Calculated properties

2H-TaS2, isolated sheet, 3-layer-thick film / vdW-DF-cx / WF: 6.02 eV [experiment: TaS2 (P63/mmc): work function = 5.6 eV]
(100)-oriented TaReSi4 surface (C2/m), 4.0 Å thick / PBE / WF: 4.52 eV
ScRu, (110) film, about 9 Å thick / r2SCAN / WF: 3.95 eV
(100)-oriented BaAl4 surface (I4/mmm), 11.4 Å thick / r2SCAN / WF: 3.51 eV
(010)-oriented NbMo5 surface (Cmmm), 8.9 Å thick / PBE / WF: 4.53 eV
Si3C (R3m), (11-20) surface, 9.9 Å film / WC / WF: 4.64 eV
(110)-oriented TiVMnFe surface (P4mm), 8.1 Å thick / PBEsol (remark: doubtful) / WF: 4.65 eV
(11-20)-oriented FeCoNi surface (P3m1), 5.0 Å thick / PW91 / WF: 3.98 eV
(001)-oriented B20 CrSi surface, 4.5 Å thick / PBE / WF: 4.55 eV [experiment: CrSi (P213): work function = 3.47 eV (298 K)]
Ga2PBr, isolated sheet / PBEsol+SOC / WF: 5.33 eV
(101)-oriented RuCuAl4 surface (P4/mmm), 13.4 Å thick / PBEsol / WF: 4.33 eV
TaMoS4, isolated sheet / r2SCAN / WF: 6.10 eV
(111)-oriented body-centered cubic Mo surface, 4.6 Å thick / PBE (remark: doubtful) / WF: 3.90 eV [experiment: work function = 4.55 eV (bcc, single crystal, (111) face)]
(010)-oriented TaW surface (Cmmm), 13.9 Å thick / r2SCAN / WF: 4.87 eV
TiAl2, (001) slab, ≈12-Å-thick layer / PBE / WF: 4.22 eV
orthorhombic NiGe (Pnma), (100) surface, 13.3 Å film / PBE / WF: 4.42 eV